DFT results

1. Cs2BiSb in No. 14: r2SCAN volume per atom 49.8 Å³ per atom
2. TmAsS in No. 62: r2SCAN volume per atom 19.9 Å³ per atom
3. GaAl5 in No. 194: r2SCAN volume per atom 16.1 Å³ per atom
4. NaNbO2F2 in P21: r²SCANh volume per atom 13.1 Å³ per atom
5. Hf7Te2S in R-3m: r2SCAN volume per atom 22.1 Å³ per atom
6. MgCrTe2 in P-3m1: r2SCAN volume per atom 25.0 Å³ per atom
7. Pd2PtCdIn2 in No. 26: r2SCAN volume per atom 17.4 Å³ per atom
8. 1T-NbS2 in No. 164: r²SCAN+rVV10 volume per atom 19.4 Å³ per atom
9. MnSiN2 in No. 26: r2SCAN volume per atom 10.6 Å³ per atom [lab value: MnSiN2 (Pna21): volume 10.83 Å³/atom (diffraction)]
10. Be3TeSe2 in Cmc21: r²SCAN+rVV10 volume per atom 18.8 Å³ per atom
11. RbNbS2 in No. 194: r²SCAN+rVV10 volume per atom 20.9 Å³ per atom
12. Ba3Sc2IrO9 in P-3m1: r2SCAN volume per atom 13.9 Å³ per atom
13. BeCo2O4 in No. 186: r2SCAN volume per atom 8.1 Å³ per atom
14. Ga19Sb15P4 in No. 146: r2SCAN volume per atom 26.8 Å³ per atom
15. MnVO3 in No. 9: r2SCAN volume per atom 10.1 Å³ per atom
16. MgFe3Al2Si2N8 in No. 81: r2SCAN volume per atom 10.6 Å³ per atom
17. Os7Ga12Al12 in No. 200: r2SCAN volume per atom 15.3 Å³ per atom
18. KLuMg6S8 in P-3m1: r2SCAN volume per atom 23.2 Å³ per atom
19. LuScMo2C4 in No. 164: r2SCAN volume per atom 11.5 Å³ per atom
20. Ba2IrH5 in No. 129: r2SCAN volume per atom 16.4 Å³ per atom
21. Li3VO4 in Pmn21: r²SCAN+rVV10 volume per atom 10.3 Å³ per atom [lab value: volume 10.65 Å³/atom (diffraction)]
22. La3Rh9SiB5 in P-62m: LDA volume per atom 13.6 Å³ per atom
23. SnGe2Te3 in No. 156: r²SCAN+rVV10 volume per atom 29.7 Å³ per atom
24. VO(SO4) in No. 14: r2SCAN volume per atom 11.2 Å³ per atom [lab value: VO(SO4) (Pnma): volume 11.70 Å³/atom (292 K, diffraction)]